Simulation summary

Within PBEsol, SiGeO4 [Cmmm] is found to have a G_Hill of 167.0 GPa, a Young's modulus (Voigt–Reuss–Hill average) of 413.3 GPa, a vt (polycrystal) of 5.620 km/s and a Debye temperature from elastic constants of 904.5 K.

Within PBEsol, Au5Zn4Ge [#123] (remark: without LO-TO splitting) is found to have a top zone-centre optical mode of 165 cm-1.

Ti3NbC2N2 [#166] was studied in optPBE-vdW, where its average volume per atom equals 10.3 A^3/atom.

Within LDA, NaNCO [#160] (ε_biax = +2.4% in the (0001) plane) is found to have a harmonic average of the effective mass of holes over crystal directions of 2.472 m_e, an energy difference ΔE with respect to the unstrained lattice of 2.155 meV/atom and an average in-plane stress (σxx + σyy)/2 (tensile > 0) of 1.074 GPa.

HgZn4Te5 [#160] was studied in r2SCAN+rVV10, where its theoretical bandgap energy equals 0.94 eV.

Within optB88-vdW, PdGe [#194] is found to have an E_form of -0.30 eV/atom.

Within SOGGA, BaSn2O5 [C2/m] is found to have a theoretical bandgap energy of 1.31 eV.

Within r2SCAN+D3(BJ), HfZr3STe7 [#156] is found to have an E_form of -1.14 eV/atom.

GaAl3P2As2 [Amm2] (-2.4% biaxial strain in the (010) plane, other dimensions held) was studied in HSE06, where its mean distance to the closest neighbouring atom equals 2.360 Å, its shortest bond length from Ga to its first coordination sphere equals 2.346 Å and its first-shell Ga bond distance (max.) equals 2.414 Å.

Within LDA, antiperovskite Sc3InN [Pm-3m] is found to have an average volume per atom of 16.8 A^3/atom. Experimentally, Sc3InN (Pm-3m) has a volume of 17.60 Å³/atom (diffraction).

Mg2Ni10As3P [#5] was studied in HSE06, where its E_form equals -0.34 eV/atom.

Within r2SCAN, Ti5Cu6Al [#71] is found to have an electronic density of states near the Fermi level (within about 0.4 eV) of 0.667 states/eV per atom, a spin polarisation near the Fermi level of 17.41 %, a G_Hill of 52.05 GPa, a Young's modulus (Voigt–Reuss–Hill average) of 138.9 GPa, a largest local magnetic moment (spin contribution) of 0.965 μB and a Poisson's ratio (Voigt–Reuss–Hill average) of 0.335.

Within mTASK, WAl2 [#139] is found to have an electronic density of states near the Fermi level (within about 0.2 eV) of 0.700 states/eV per atom and an average Fermi velocity of 4.034 10⁵ m/s.

Ag3SO4F [#215] (ε_biax = -3.6% in the (001) plane, all other strains zero) was studied in SevenNet-0 (machine-learned potential), where its energy difference ΔE with respect to the unstrained lattice equals 14.90 meV/atom and its average in-plane stress (σxx + σyy)/2 (tensile > 0) equals -5.090 GPa.

Mg3Al2P4 [#15] was studied in r2SCAN0, where its theoretical Eg^dir equals 3.064 eV.

Within SevenNet-0+D3(BJ) (machine-learned potential), NaCdCO3F [#187] (remark: without LO-TO splitting) is found to have a top zone-centre optical mode of 1409 cm-1.